magnesium zinc oxide (MgZnO2) (space group No. 156)
functional: PBEsol+U
Voigt–Reuss–Hill shear modulus: 46.56 GPa
Hill-averaged Young's modulus: 125.2 GPa
relative energy vs. the Pmn21 polymorph: 0.97 meV atom⁻¹

neodymium zinc titanium oxide (Nd2ZnTiO6) (space group No. 123)
functional: rigid-ion Morse (force field)
Voigt–Reuss–Hill shear modulus: 84.65 GPa
Hill-averaged Young's modulus: 213.7 GPa
elastic constant C11: 287.6 GPa
elastic constant C12: 92.19 GPa
elastic constant C13: 92.72 GPa
elastic constant C33: 225.4 GPa

barium lithium aluminum oxide (Ba2LiAlO4) (space group No. 123)
functional: SevenNet-0 (machine-learned potential)
Voigt–Reuss–Hill shear modulus: 34.24 GPa
Hill-averaged Young's modulus: 89.67 GPa
elastic constant C11: 127.4 GPa
elastic constant C12: 60.18 GPa
elastic constant C13: 58.26 GPa
elastic constant C33: 102.8 GPa

strontium tin lead oxide (Sr2SnPbO6) (space group No. 225)
functional: MACE-MPA-0+D3(BJ) (machine-learned potential)
Voigt–Reuss–Hill shear modulus: 67.77 GPa
Hill-averaged Young's modulus: 174.2 GPa
elastic constant C11: 265.7 GPa
elastic constant C12: 69.75 GPa
elastic constant C44: 52.76 GPa
Poisson's ratio (Voigt–Reuss–Hill average): 0.285

barium lanthanum niobium oxide (Ba2LaNbO6) (space group No. 225)
functional: MACE-MPA-0 (machine-learned potential)
Voigt–Reuss–Hill shear modulus: 35.40 GPa
Hill-averaged Young's modulus: 96.85 GPa
elastic constant C11: 224.9 GPa
elastic constant C12: 71.21 GPa
elastic constant C44: 19.81 GPa
Poisson's ratio (Voigt–Reuss–Hill average): 0.368

PdAgCoIn intermetallic (space group No. 156)
functional: PET-OMat-S (machine-learned potential)
Voigt–Reuss–Hill shear modulus: 28.67 GPa
Hill-averaged Young's modulus: 78.68 GPa
elastic constant C11: 119.5 GPa
elastic constant C12: 86.95 GPa
elastic constant C13: 85.91 GPa
elastic constant C33: 182.9 GPa

BiIn3Se2Te4 (space group No. 44)
functional: PET-OMAD-S (machine-learned potential)
Voigt–Reuss–Hill shear modulus: 13.28 GPa
Hill-averaged Young's modulus: 36.41 GPa
Poisson's ratio (Voigt–Reuss–Hill average): 0.371
longitudinal wave speed cL in a polycrystal: 3.013 km/s
polycrystalline transverse sound velocity: 1.362 km/s
Debye temperature from elastic constants: 150.0 K

copper iron platinum fluoride (CuFePt2F12) (space group No. 2)
functional: MACE-MPA-0 (machine-learned potential)
Voigt–Reuss–Hill shear modulus: 22.03 GPa
Hill-averaged Young's modulus: 54.64 GPa

Ba2PbHfO6 (space group P4/mmm)
functional: MACE-MPA-0 (machine-learned potential)
Voigt–Reuss–Hill shear modulus: 71.15 GPa
Hill-averaged Young's modulus: 179.8 GPa
elastic constant C11: 237.8 GPa
elastic constant C12: 72.37 GPa
elastic constant C13: 72.28 GPa
elastic constant C33: 233.3 GPa

beta-MoSi2 (space group P6222)
functional: DFT-PBEsol
Voigt–Reuss–Hill shear modulus: 159.3 GPa
Hill-averaged Young's modulus: 385.5 GPa
elastic constant C11: 436.3 GPa
elastic constant C12: 80.70 GPa
elastic constant C13: 129.9 GPa
elastic constant C33: 443.2 GPa
lab value: MoSi2 (I4/mmm): Young's modulus = 440 GPa (at room temperature); MoSi2 (tetragonal, I4/mmm): shear modulus = 164.8 GPa (about 95% dense, 5.991 g/cc)

cubic BaTiO3 (space group Pm-3m), at 4 GPa, started as Imma
functional: SevenNet-0 (machine-learned potential)
Voigt–Reuss–Hill shear modulus: 104.3 GPa
Hill-averaged Young's modulus: 261.5 GPa
elastic constant C11: 303.6 GPa
elastic constant C12: 113.4 GPa
elastic constant C44: 110.9 GPa
enthalpy relative to the Pm-3m phase: 0.00 meV atom⁻¹
lab value: BaTiO3 (P4mm) at ambient pressure: shear modulus = 38 GPa (ceramic, 298 K, about 99% dense, ultrasonic); BaTiO3 (cubic, Pm-3m) at ambient pressure: Young's modulus = 120 GPa (ceramic, above Tc), C11 = 214 GPa, C12 = 140 GPa, C44 = 119 GPa

mercury zinc sulfide (HgZnS2) (space group No. 156)
functional: PET-OMat-S+D3(BJ) (machine-learned potential)
Voigt–Reuss–Hill shear modulus: 22.67 GPa
Hill-averaged Young's modulus: 60.63 GPa
elastic constant C11: 86.29 GPa
elastic constant C12: 46.41 GPa
elastic constant C13: 44.63 GPa
elastic constant C33: 121.1 GPa

Zr4GeAlC2 (space group No. 187)
functional: SevenNet-0 (machine-learned potential)
Voigt–Reuss–Hill shear modulus: 45.00 GPa
Hill-averaged Young's modulus: 120.1 GPa
elastic constant C11: 172.8 GPa
elastic constant C12: 84.70 GPa
elastic constant C13: 98.94 GPa
elastic constant C33: 179.0 GPa

SnSi7 (space group P-4m2)
functional: DFT-r2SCAN
Voigt–Reuss–Hill shear modulus: 60.31 GPa
Hill-averaged Young's modulus: 147.1 GPa
elastic constant C11: 176.3 GPa
elastic constant C12: 29.44 GPa
elastic constant C13: 56.49 GPa

zinc oxide (ZnO) (space group No. 225), on the lattice of NiO
functional: PET-MAD-S 1.6 (machine-learned potential)
Voigt–Reuss–Hill shear modulus: 110.1 GPa
Hill-averaged Young's modulus: 294.7 GPa
elastic constant C11: 467.7 GPa
elastic constant C12: 221.3 GPa
elastic constant C44: 102.2 GPa
Poisson's ratio (Voigt–Reuss–Hill average): 0.338
lab value: unstrained ZnO (P63mc): shear modulus = 45.6 GPa (ceramic, pore-free), Young's modulus = 125 GPa (polycrystal, 298 K); unstrained ZnO (zincite, P63mc): Poisson's ratio = 0.357

hafnium zirconium titanium nitride (HfZrTiN3) (space group No. 44)
functional: SevenNet-l3i5 (machine-learned potential)
Voigt–Reuss–Hill shear modulus: 126.8 GPa
Hill-averaged Young's modulus: 325.6 GPa
Poisson's ratio (Voigt–Reuss–Hill average): 0.283
longitudinal wave speed cL in a polycrystal: 6.892 km/s
polycrystalline transverse sound velocity: 3.788 km/s
Debye temperature from elastic constants: 560.9 K

W3Ta intermetallic (space group No. 10)
functional: EAM (force field)
Voigt–Reuss–Hill shear modulus: 130.5 GPa
Hill-averaged Young's modulus: 338.5 GPa
Poisson's ratio (Voigt–Reuss–Hill average): 0.297
longitudinal wave speed cL in a polycrystal: 4.920 km/s
polycrystalline transverse sound velocity: 2.644 km/s
Debye temperature from elastic constants: 346.7 K

calcium lead oxide (Ca3PbO) (space group No. 221), on the lattice of Ba3PbO
functional: DFT-PBE
remark: doubtful
Voigt–Reuss–Hill shear modulus: 8.15 GPa
Hill-averaged Young's modulus: 14.18 GPa
elastic constant C11: 5.90 GPa
elastic constant C12: 2.67 GPa
elastic constant C44: 20.08 GPa
Poisson's ratio (Voigt–Reuss–Hill average): -0.130

zinc-blende HgSe (space group F-43m)
functional: PBEsol+D3(BJ)
Voigt–Reuss–Hill shear modulus: 11.37 GPa
Hill-averaged Young's modulus: 32.05 GPa
elastic constant C44: 17.86 GPa
polycrystalline transverse sound velocity: 1.191 km/s
Debye temperature from elastic constants: 130.9 K
lab value: shear modulus = 14.8 GPa (isotropic average of measured elastic constants), C44 = 22.7 GPa (zinc blende, 292 K, ultrasound), Debye temperature = 151 K

Si3GeO8 (space group Cmmm)
functional: rigid-ion Morse (force field)
Voigt–Reuss–Hill shear modulus: 149.5 GPa
Hill-averaged Young's modulus: 383.7 GPa
Poisson's ratio (Voigt–Reuss–Hill average): 0.284
longitudinal wave speed cL in a polycrystal: 10.40 km/s
polycrystalline transverse sound velocity: 5.715 km/s
Debye temperature from elastic constants: 925.2 K

β-LiPb (space group Pm-3m)
functional: CHGNet 0.3.0 (machine-learned potential)
Voigt–Reuss–Hill shear modulus: 4.19 GPa
Hill-averaged Young's modulus: 12.05 GPa
elastic constant C11: 33.10 GPa
elastic constant C12: 30.98 GPa
elastic constant C44: 9.47 GPa
Poisson's ratio (Voigt–Reuss–Hill average): 0.437

ZrGe2SiO8 (space group No. 35)
functional: PET-MAD-S 1.6 (machine-learned potential)
Voigt–Reuss–Hill shear modulus: 139.8 GPa
Hill-averaged Young's modulus: 351.8 GPa

Ba2SrTi3O9 (space group Cm)
functional: SevenNet-l3i5 (machine-learned potential)
Voigt–Reuss–Hill shear modulus: 39.12 GPa
Hill-averaged Young's modulus: 103.7 GPa
Poisson's ratio (Voigt–Reuss–Hill average): 0.325
longitudinal wave speed cL in a polycrystal: 5.254 km/s
polycrystalline transverse sound velocity: 2.674 km/s
Debye temperature from elastic constants: 378.0 K

L12 FeNi3 (space group Pm-3m)
functional: MEAM (force field)
Voigt–Reuss–Hill shear modulus: 94.71 GPa
Hill-averaged Young's modulus: 242.6 GPa
elastic constant C11: 287.1 GPa
elastic constant C12: 133.0 GPa
elastic constant C44: 108.7 GPa
lab value: C11 = 246 GPa (298 K), C12 = 153.8 GPa (rectangular parallelepiped resonance), C44 = 124 GPa (298 K)

Mn2GaAlPb2 intermetallic (space group No. 99)
functional: MACE-MPA-0 (machine-learned potential)
Voigt–Reuss–Hill shear modulus: 20.79 GPa
Hill-averaged Young's modulus: 52.38 GPa
elastic constant C11: 76.35 GPa
elastic constant C12: 18.70 GPa
elastic constant C13: 24.68 GPa
elastic constant C33: 45.31 GPa

Ag
functional: EAM (force field)
Voigt–Reuss–Hill shear modulus: 29.86 GPa
Hill-averaged Young's modulus: 81.77 GPa
elastic constant C11: 124.8 GPa
elastic constant C12: 93.82 GPa
elastic constant C44: 46.28 GPa
lab value: shear modulus = 30.3 GPa (fcc), Young's modulus = 76 GPa (fcc), C11 = 119 GPa (single crystal), C12 = 92 GPa (cubic, single crystal, 298 K, adiabatic), C44 = 46.12 GPa (single crystal, 293 K, adiabatic)

tantalum tungsten molybdenum arsenide (TaWMo3As5) (space group No. 156)
functional: PET-OMAD-S (machine-learned potential)
Voigt–Reuss–Hill shear modulus: 94.08 GPa
Hill-averaged Young's modulus: 241.8 GPa
elastic constant C11: 250.5 GPa
elastic constant C12: 109.7 GPa
elastic constant C13: 167.8 GPa
elastic constant C33: 370.8 GPa

magnesium zinc selenide (MgZnSe2) (space group No. 123)
functional: SevenNet-0 (machine-learned potential)
Voigt–Reuss–Hill shear modulus: 31.87 GPa
Hill-averaged Young's modulus: 82.59 GPa
elastic constant C11: 111.5 GPa
elastic constant C12: 39.41 GPa
elastic constant C13: 50.43 GPa
elastic constant C33: 102.6 GPa

Hf3V2CN4 (space group No. 160)
functional: PET-OMat-S (machine-learned potential)
Voigt–Reuss–Hill shear modulus: 138.2 GPa
Hill-averaged Young's modulus: 346.7 GPa
elastic constant C11: 410.9 GPa
elastic constant C12: 149.3 GPa
elastic constant C13: 148.9 GPa
elastic constant C33: 404.1 GPa

Co2PtNi intermetallic (space group No. 12)
functional: MACE-MPA-0 (machine-learned potential)
Voigt–Reuss–Hill shear modulus: 101.8 GPa
Hill-averaged Young's modulus: 264.0 GPa
Poisson's ratio (Voigt–Reuss–Hill average): 0.296
longitudinal wave speed cL in a polycrystal: 5.315 km/s
polycrystalline transverse sound velocity: 2.860 km/s
Debye temperature from elastic constants: 410.8 K

indium gallium phosphide (InGa2P3) (space group No. 186)
functional: GFN1-xTB (tight binding)
Voigt–Reuss–Hill shear modulus: 35.23 GPa
Hill-averaged Young's modulus: 90.84 GPa
elastic constant C11: 119.4 GPa
elastic constant C12: 49.56 GPa
elastic constant C13: 39.27 GPa
elastic constant C33: 153.4 GPa

Al2SeS (space group P-6m2)
functional: SevenNet-0+D3(BJ) (machine-learned potential)
Voigt–Reuss–Hill shear modulus: 13.24 GPa
Hill-averaged Young's modulus: 32.66 GPa
elastic constant C11: 67.42 GPa
elastic constant C12: 22.34 GPa
elastic constant C13: -1.57 GPa
elastic constant C33: 32.38 GPa